DFT results

* CuAlGeSiAs4 (I-4, No. 82): r2SCAN, averaged at 300 K direction-averaged hole mass 0.36 mₑ
* magnesium cadmium oxide (Mg3Cd3O2) (P-3m1, No. 164): r²SCAN volume 15.2 Å³/atom
* Pb4O3I2 (C222, No. 21): HSE computed band-gap energy 1.43 eV
* HfZrO4 (hafnium zirconate) (P21/c, No. 14): r2SCAN with independent particles and HSE06's gap, where absorption reaches 1 per μm (remark: 0.59 eV above the gap) E(α = 1 μm⁻¹) 5.95 eV
* NaSn2Cl5 (I4/mcm): r2SCAN+rVV10 crystallographic density D_x 3.57 g/cc, decomposition energy ΔE_d (compound minus competing phases) 51 meV atom⁻¹, atomization energy per atom 3.23 eV atom⁻¹
* barium strontium tin oxide (Ba2SrSn2O7) (I4/mmm, No. 139): an independent-particle absorption spectrum (r2SCAN, shifted to HSE06's gap) optical birefringence at 589 nm 0.023, 589 nm refractive index 1.97, computed energy of the absorption threshold above the fundamental gap 0.48 eV
* anti-CdCl2-type dicesium oxide: the Bethe-Salpeter equation (on r2SCAN's bands) BSE binding energy of the lowest singlet exciton 0.358 eV, energy of the first bright exciton relative to the lowest singlet exciton 0.000 meV, total oscillator strength f_tot of the first bright exciton 0.76 per nm³, first bright exciton's oscillator strength in its most strongly absorbed polarisation 1.1 per nm³, E(S_1) − E(T_1) 15.8 meV
* NaLi3SiO4 (I4/m, No. 87): r2SCAN, of the electrons alone, at long wavelengths index of refraction 1.583, n_max − n_min 0.010
* C15 KBi2: anisotropic Eliashberg theory in PBEsol T_c obtained by solving the anisotropic Eliashberg equations 3.1 K; vs lab value: superconducting temperature 3.57 K (by heat capacity, on a single crystal)
* (HF)3(NF3) (P1, No. 1): BSE on r2SCAN N K-edge linear dichroism 17.581 Mb, BSE core-exciton binding energy of the first N K-edge peak 9.5 eV
* calcium protactinium phosphide (CaPaP2) (Fd-3m, No. 227): r2SCAN, from the Fermi surface average plasma frequency 2.06 eV
* strontium lead lanthanum fluoride (SrPbLaF7) (Cm, No. 8): PET-MAD temperature derivative of pressure at constant volume and 300 K from a machine-learned interatomic potential 1.38 MPa/K
* scandium tungsten carbide (ScW2C) (I4/mmm, No. 139): r²SCAN minimum plasma frequency over all directions 4.56 eV, free-carrier plasma frequency along the direction where it is highest 4.72 eV, v_F (rms) 4.27 10⁵ m/s, resistivity–MFP product 10.6 10⁻¹⁶ Ω m², resistivity times electron mean free path along the axis where the product is smallest 10.5 10⁻¹⁶ Ω m², product of bulk resistivity and mean free path along the least favourable axis 10.8 10⁻¹⁶ Ω m²
* LuSI (Pmmn, No. 59), temperature: 300, carriers: holes, doping: 19: AMSET in r2SCAN with spin-orbit coupling Seebeck coefficient calculated with AMSET at room temperature and a hole concentration of 10¹⁹ cm⁻³ 239 uV/K
* PtPb3Bi (P42/mnm): r2SCAN+rVV10 net magnetization 0.00 Bohr magnetons per atom
* MoOF4 (molybdenum tetrafluoride oxide) (I4, No. 79): r2SCAN+D4 volume 13.7 Å³/atom; vs lab value: MoOF4 (P21/c): volume 15.25 Å³/atom (diffraction)